Computed values

Formula  Symmetry  System  Functional  Cell volume per atom [Å3/atom]  lab value
3C-silicon carbide  -  +1% (001) biaxial strain  GGA-PBE  11  unstrained SiC (F-43m): volume 10.35 Å³/atom (diffraction)
PtCu3  Pm-3m  +2.4% uniaxial strain along [001]  GGA-PBEsol  12  -
C15 LaPt$_{2}$  -  -  GGA-PBE  20  volume 19.63 Å³/atom (diffraction)
rock-salt titanium carbide  #225  -  PET-OMat-S (machine-learned potential)  10  volume 10.13 Å³/atom (diffraction)
zinc-blende aluminum phosphide  #216  at 1.5 GPa  GGA-PBEsol  20  -
sphalerite (zinc sulfide)  -  at 1.5 GPa  GGA-PBEsol  19  ZnS (F-43m) at ambient pressure: volume 19.78 Å³/atom (diffraction)
rhombohedral ordered AlP$_{0.5}$As$_{0.5}$  #166  -  vdW-DF  19  -
cristobalite-type boron phosphate  #82  -  GGA-PBEsol  11  volume 10.38 Å³/atom (diffraction)